Calculated properties

TaNbMoP3 (space group R3)
functional: SevenNet-0 (machine-learned potential)
shear modulus (Hill average): 72.30 GPa
Young's modulus (Hill average): 192.1 GPa
elastic constant C11: 234.2 GPa
elastic constant C12: 117.7 GPa
elastic constant C13: 172.7 GPa
elastic constant C33: 374.8 GPa

SnSiGe2O8 (space group C2/c)
functional: MACE-MPA-0 (machine-learned potential)
shear modulus (Hill average): 127.9 GPa
Young's modulus (Hill average): 319.7 GPa
highest zone-centre vibration of the computed cell: 800.7 cm⁻¹
energy relative to the P-1 order: 0.247 meV/atom
Poisson's ratio (Hill average): 0.250
longitudinal speed of sound in a polycrystal: 8.096 km/s

hexagonal WN (space group P-6m2)
functional: PET-OMat-S (machine-learned potential)
shear modulus (Hill average): 136.8 GPa
Young's modulus (Hill average): 365.7 GPa
energy relative to the wurtzite structure: -29.89 meV/atom
Poisson's ratio (Hill average): 0.337
longitudinal speed of sound in a polycrystal: 5.922 km/s
transverse speed of sound in a polycrystal: 2.938 km/s
observed: WN (phase not stated): Young's modulus 390 GPa (single crystal)

CdHgZnSe3 (space group P3m1)
functional: MACE-MPA-0 (machine-learned potential)
shear modulus (Hill average): 14.65 GPa
Young's modulus (Hill average): 39.51 GPa
elastic constant C11: 66.62 GPa
elastic constant C12: 32.27 GPa
elastic constant C13: 28.66 GPa
elastic constant C33: 78.52 GPa

In2Ga2P3Sb (space group Pm)
functional: SevenNet-0 (machine-learned potential)
shear modulus (Hill average): 20.37 GPa
Young's modulus (Hill average): 53.87 GPa

Li2TaNbO6 (space group P4/m)
functional: SevenNet-l3i5 (machine-learned potential)
shear modulus (Hill average): 92.19 GPa
Young's modulus (Hill average): 227.7 GPa
elastic constant C11: 223.3 GPa
elastic constant C12: 105.4 GPa
elastic constant C13: 47.79 GPa
elastic constant C33: 474.5 GPa

Fe2Au3Ni3 (space group Pmmm)
functional: PET-OMat-S (machine-learned potential)
shear modulus (Hill average): 43.90 GPa
Young's modulus (Hill average): 120.8 GPa

Mn2FePtNi12 (space group Pmmm)
functional: MACE-MPA-0 (machine-learned potential)
shear modulus (Hill average): 92.48 GPa
Young's modulus (Hill average): 239.4 GPa

TaNbMoSi6 (space group P2)
functional: PET-OMat-S (machine-learned potential)
shear modulus (Hill average): 132.7 GPa
Young's modulus (Hill average): 321.8 GPa

periclase (MgO)
functional: PET-OMAD-S (machine-learned potential)
shear modulus (Hill average): 126.8 GPa
Young's modulus (Hill average): 302.3 GPa
elastic constant C11: 296.0 GPa
elastic constant C12: 97.24 GPa
elastic constant C44: 149.3 GPa
observed: shear modulus 130 GPa (rock salt, 293 K), Young's modulus 320 GPa (cubic), C11 291 GPa (single crystal), C12 93 GPa (periclase, single crystal, 298 K, adiabatic), C44 156.13 GPa (single crystal, 298 K)

TiSiO4 (space group P2)
functional: MACE-MPA-0 (machine-learned potential)
shear modulus (Hill average): 20.18 GPa
Young's modulus (Hill average): 45.31 GPa
Poisson's ratio (Hill average): 0.123
longitudinal speed of sound in a polycrystal: 4.422 km/s
transverse speed of sound in a polycrystal: 2.899 km/s
elastic Debye temperature: 374.2 K

CdSnAs2 (space group P-4m2)
functional: r2SCAN
shear modulus (Hill average): 24.68 GPa
Young's modulus (Hill average): 64.51 GPa
energy relative to the I-42d structure: 25.61 meV/atom
Poisson's ratio (Hill average): 0.307
longitudinal speed of sound in a polycrystal: 3.986 km/s
transverse speed of sound in a polycrystal: 2.104 km/s
observed: CdSnAs2 (I-42d): Young's modulus 75 GPa, transverse speed of sound 2.06 km/s

LaCrGe2 (space group Cmcm)
functional: PET-OMat-S (machine-learned potential)
shear modulus (Hill average): 21.87 GPa
Young's modulus (Hill average): 59.91 GPa

InGa2Al2Sb5 (space group Cm)
functional: PET-OMAD-S (machine-learned potential)
shear modulus (Hill average): 25.19 GPa
Young's modulus (Hill average): 64.30 GPa

Li3CrS4 (space group P-43m)
functional: PET-OMat-S (machine-learned potential)
shear modulus (Hill average): 4.37 GPa
Young's modulus (Hill average): 11.70 GPa
elastic constant C11: 27.51 GPa
elastic constant C12: 4.18 GPa
elastic constant C44: 1.94 GPa
Poisson's ratio (Hill average): 0.337

Mn3AuZn4 (space group Cmmm)
functional: SevenNet-l3i5 (machine-learned potential)
shear modulus (Hill average): 27.02 GPa
Young's modulus (Hill average): 73.85 GPa
Poisson's ratio (Hill average): 0.366
longitudinal speed of sound in a polycrystal: 3.798 km/s
transverse speed of sound in a polycrystal: 1.744 km/s
elastic Debye temperature: 239.6 K

Pt3NiGeSi3 (space group Pm)
functional: MACE-MPA-0 (machine-learned potential)
shear modulus (Hill average): 61.95 GPa
Young's modulus (Hill average): 165.2 GPa

NbN (space group I41md)
functional: PBEsol
shear modulus (Hill average): 243.8 GPa
Young's modulus (Hill average): 589.8 GPa
elastic constant C11: 722.6 GPa
elastic constant C12: 164.6 GPa
elastic constant C13: 159.1 GPa
observed: NbN (hexagonal epsilon, P63/mmc): shear modulus 201 GPa (ceramic, 300 K, ultrasonic measurements); NbN (ε, hexagonal, P63/mmc): Young's modulus 480 GPa

Cs4TiSnI12 (space group R-3m)
functional: MACE-MPA-0 (machine-learned potential)
shear modulus (Hill average): 3.24 GPa
Young's modulus (Hill average): 8.49 GPa
elastic constant C11: 12.61 GPa
elastic constant C12: 5.15 GPa
elastic constant C13: 4.33 GPa
elastic constant C33: 13.94 GPa

Li2LaIn (space group Fm-3m)
functional: MACE-MPA-0 (machine-learned potential)
shear modulus (Hill average): 36.70 GPa
Young's modulus (Hill average): 89.03 GPa
elastic constant C11: 101.1 GPa
elastic constant C12: 26.95 GPa
elastic constant C44: 36.45 GPa
Poisson's ratio (Hill average): 0.213

trigonal Se (space group P3221)
functional: PBE+D3(BJ)
shear modulus (Hill average): 19.02 GPa
Young's modulus (Hill average): 46.41 GPa
energy relative to the P3121 structure: 0.00 meV/atom
observed: shear modulus 9 GPa, Young's modulus 24 GPa

ScNbCS (space group R3m)
functional: PET-OMAD-S (machine-learned potential)
shear modulus (Hill average): 96.38 GPa
Young's modulus (Hill average): 240.2 GPa
elastic constant C11: 288.4 GPa
elastic constant C12: 79.27 GPa
elastic constant C13: 106.3 GPa
elastic constant C33: 257.4 GPa

In3GaSbAs3 (space group R3m)
functional: PET-OMat-S (machine-learned potential)
shear modulus (Hill average): 25.91 GPa
Young's modulus (Hill average): 65.74 GPa
elastic constant C11: 87.77 GPa
elastic constant C12: 30.72 GPa
elastic constant C13: 23.97 GPa
elastic constant C33: 93.22 GPa

Cs2TaVS6 (space group Fm-3m)
functional: PET-OMAD-S (machine-learned potential)
shear modulus (Hill average): 49.73 GPa
Young's modulus (Hill average): 124.3 GPa
elastic constant C11: 158.9 GPa
elastic constant C12: 44.49 GPa
elastic constant C44: 45.29 GPa

CsLiTa2O6 (space group Fm-3m)
functional: MACE-MPA-0 (machine-learned potential)
shear modulus (Hill average): 109.7 GPa
Young's modulus (Hill average): 272.9 GPa
Poisson's ratio (Hill average): 0.244
longitudinal speed of sound in a polycrystal: 6.608 km/s
transverse speed of sound in a polycrystal: 3.844 km/s
elastic Debye temperature: 534.9 K

In3GaP3Sb (space group Pmm2)
functional: PET-OMat-S (machine-learned potential)
shear modulus (Hill average): 27.67 GPa
Young's modulus (Hill average): 70.66 GPa
Poisson's ratio (Hill average): 0.277
Vickers hardness (empirical estimate): 4.179 GPa
longitudinal speed of sound in a polycrystal: 4.312 km/s
transverse speed of sound in a polycrystal: 2.396 km/s

α-GeTe
functional: MACE-MPA-0 (machine-learned potential)
shear modulus (Hill average): 14.93 GPa
Young's modulus (Hill average): 38.58 GPa
elastic constant C11: 72.86 GPa
elastic constant C12: 20.48 GPa
elastic constant C13: 20.36 GPa
elastic constant C33: 32.19 GPa
observed: shear modulus 20 GPa (resonant ultrasound spectroscopy at room temperature), Young's modulus 58.5 GPa (rhombohedral, ceramic, 300 K, derived from ultrasonic sound velocities)

SbAlNP (space group R3m)
functional: LDA
shear modulus (Hill average): 38.97 GPa
Young's modulus (Hill average): 101.6 GPa
elastic constant C11: 152.9 GPa
elastic constant C12: 98.98 GPa
elastic constant C13: 36.67 GPa
elastic constant C33: 138.7 GPa

CdHgZnTe3 (space group P3m1)
functional: PET-MAD-S 1.6 (machine-learned potential)
shear modulus (Hill average): 15.67 GPa
Young's modulus (Hill average): 41.70 GPa
elastic constant C11: 64.38 GPa
elastic constant C12: 29.44 GPa
elastic constant C13: 27.04 GPa
elastic constant C33: 74.55 GPa

Si-I
functional: SevenNet-l3i5 (machine-learned potential)
shear modulus (Hill average): 48.17 GPa
Young's modulus (Hill average): 123.1 GPa
elastic constant C11: 141.9 GPa
elastic constant C12: 67.77 GPa
elastic constant C44: 57.40 GPa
Poisson's ratio (Hill average): 0.278
observed: shear modulus 66.7 GPa (298 K, Voigt-Reuss-Hill average), Young's modulus 169 GPa (diamond, 298 K, in the (111) plane), C11 167.4 GPa (diamond structure, elastic wave velocity), C12 63.9 GPa (diamond, 300 K), C44 79.6 GPa (single crystal, 298 K, adiabatic), Poisson's ratio 0.22 (diamond, single crystal)

SrGdCu10 (space group P6/mmm)
functional: SevenNet-0 (machine-learned potential)
shear modulus (Hill average): 32.91 GPa
Young's modulus (Hill average): 88.63 GPa
elastic constant C11: 130.8 GPa
elastic constant C12: 73.77 GPa
elastic constant C13: 74.66 GPa
elastic constant C33: 165.4 GPa

TiGeO4 (space group Cmmm), at 5 GPa
functional: MACE-MPA-0 (machine-learned potential)
shear modulus (Hill average): 115.0 GPa
Young's modulus (Hill average): 293.0 GPa